In experiments on RbVO3 (Pbcm), the band gap is 3.1 eV (powder, 295 K, diffuse reflectance). When rubidium metavanadate (Pbcm) is calculated with r²SCAN, the theoretical smallest direct band-gap energy E$_g$,dir is 3.49 eV.
We ran HSE06 on sodium bismuthate (C2/m) and found that its theoretical smallest direct band-gap energy E$_g$,dir is 2.66 eV.
We ran HSE06 on Y$_2$MgSe$_4$ (Fd$\bar{3}$m) and found that its theoretical smallest direct band-gap energy E$_g$,dir is 2.18 eV.
We ran HSE06 on SrCd$_2$Br$_6$ (Pbcn) and found that its theoretical smallest direct band-gap energy E$_g$,dir is 3.38 eV.